At the PET-OMat-S (machine-learned potential) level, cubic SrF2 (space group #225) (ε_biax = +1% in the (110) plane) shows a lowest optical phonon at the zone centre (negative if imaginary) of 187.1 cm⁻¹.
At the PBEsol level, MoNiSi (space group #216) shows a lowest optical phonon at the zone centre (negative if imaginary) of 243.4 cm⁻¹.
At the PET-OMAD-S (machine-learned potential) level, TaWGe2 (space group #166) shows a lowest optical phonon at the zone centre (negative if imaginary) of -58.38 cm⁻¹.
At the PET-OMat-S (machine-learned potential) level, Ge2Si3 (space group #166) shows a lowest optical phonon at the zone centre (negative if imaginary) of 58.18 cm⁻¹.
At the PBEsol level, 4H-SiC (+4.5% biaxial strain in (0001), no Poisson relaxation) shows a lowest optical phonon at the zone centre (negative if imaginary) of 187.6 cm⁻¹ and a mean electronic relative permittivity of 7.496. Experimentally, unstrained SiC (4-layer polytype, P63mc) has an electronic permittivity of 6.78 (along c, fit to measured refractive indices).
At the SevenNet-l3i5 (machine-learned potential) level, perovskite-type ErRh3C shows a lowest optical phonon at the zone centre (negative if imaginary) of 98.78 cm⁻¹.
At the LAK level, PbZrO3 (space group #221) (constrained to the PbTiO3 lattice) shows a lowest optical phonon at the zone centre (negative if imaginary) of -187.8 cm⁻¹.
According to CHGNet 0.3.0 (machine-learned potential), NaCl-type LaAs (ε_biax = -3.6% in the (001) plane) has a lowest optical phonon at the zone centre (negative if imaginary) of 61.17 cm⁻¹.
According to PBE, Ba2YNbO6 (space group #225) has a lowest optical phonon at the zone centre (negative if imaginary) of -87.72 cm⁻¹, a mean electronic relative permittivity of 4.801, a long-wavelength refractive index (mean over directions) of 2.191 and a birefringence (extraordinary less ordinary index) of 0.000.
At the PET-MAD-S 1.6 (machine-learned potential) level, GaInY2N4 (space group #123) shows a lowest optical phonon at the zone centre (negative if imaginary) of -230.5 cm⁻¹.
At the optB88-vdW level, Ti2SiGe (space group #187) shows a lowest optical phonon at the zone centre (negative if imaginary) of 173.0 cm⁻¹.
At the PBEsol level, AgCoO2 (space group #166) (applied [0001]–[11-20] shear of +3%) shows a lowest optical phonon at the zone centre (negative if imaginary) of 89.23 cm⁻¹.
At the PBE level, In4PAs2Sb (space group #8) shows a lowest optical phonon at the zone centre (negative if imaginary) of 37.02 cm⁻¹.
According to PBE, TiRe (space group Cmmm) has a lowest optical phonon at the zone centre (negative if imaginary) of 206.0 cm⁻¹.
According to PET-OMAD-S+D3(BJ) (machine-learned potential), YPbPI2 (space group P-6m2) (at 6 GPa) has a lowest optical phonon at the zone centre (negative if imaginary) of -193.7 cm⁻¹.
At the SevenNet-0 (machine-learned potential) level, BaSnTi2O7 (space group #74) shows a lowest optical phonon at the zone centre (negative if imaginary) of -247.9 cm⁻¹.
According to PBEsol, a sheet of GaSe (+1% biaxial strain in its plane) has a lowest optical phonon at the zone centre (negative if imaginary) of 53.35 cm⁻¹.
According to PET-OMat-S (machine-learned potential), In4YSc3N8 (space group #156) has a lowest optical phonon at the zone centre (negative if imaginary) of 36.55 cm⁻¹.
According to PET-OMat-S (machine-learned potential), an isolated sheet of CuBr has a lowest optical phonon at the zone centre (negative if imaginary) of 47.26 cm⁻¹.
At the PBEsol level, CdHgTe2 (space group #156) shows a lowest optical phonon at the zone centre (negative if imaginary) of 22.79 cm⁻¹.
According to LDA, TiWC2 (space group R-3m) has a lowest optical phonon at the zone centre (negative if imaginary) of 135.4 cm⁻¹.
According to SevenNet-l3i5 (machine-learned potential), antiperovskite Ca3SnO (space group #221) (applied [001]–[110] shear of +2.25%) has a lowest optical phonon at the zone centre (negative if imaginary) of 101.0 cm⁻¹.
At the GFN1-xTB (tight binding) level, B4N3P (space group #25) shows a lowest optical phonon at the zone centre (negative if imaginary) of -309.7 cm⁻¹.
At the MACE-MPA-0 (machine-learned potential) level, SrRuO3 (space group #221) (constrained to the SrHfO3 lattice) shows a lowest optical phonon at the zone centre (negative if imaginary) of -66.65 cm⁻¹.
According to SevenNet-l3i5 (machine-learned potential), tetragonal BaTiO3 (uniaxial strain ε = -1% along [100]) has a lowest optical phonon at the zone centre (negative if imaginary) of -165.2 cm⁻¹.
According to PET-OMAD-S (machine-learned potential), Al5InP6 (space group #157) has a lowest optical phonon at the zone centre (negative if imaginary) of 78.96 cm⁻¹.
At the PET-MAD-S 1.6 (machine-learned potential) level, HfZr2N3 (space group #139) shows a lowest optical phonon at the zone centre (negative if imaginary) of 116.9 cm⁻¹.
According to MACE-MPA-0 (machine-learned potential), ZrVSi2 (space group Pmc21) has a lowest optical phonon at the zone centre (negative if imaginary) of 108.2 cm⁻¹.
At the PBEsol level, TaNb3P4 (space group C2) shows a lowest optical phonon at the zone centre (negative if imaginary) of 142.1 cm⁻¹.
At the MACE-MPA-0 (machine-learned potential) level, MgCo4O5 (space group #82) shows a lowest optical phonon at the zone centre (negative if imaginary) of 131.2 cm⁻¹.
According to PBE, MgCoO2 (space group #156) (remark: not the ground state) has a lowest optical phonon at the zone centre (negative if imaginary) of 122.4 cm⁻¹.
According to PBE, Mg3ZnO4 (space group #12) (ε_biax = +1.5% in the (001) plane) has a lowest optical phonon at the zone centre (negative if imaginary) of 127.6 cm⁻¹.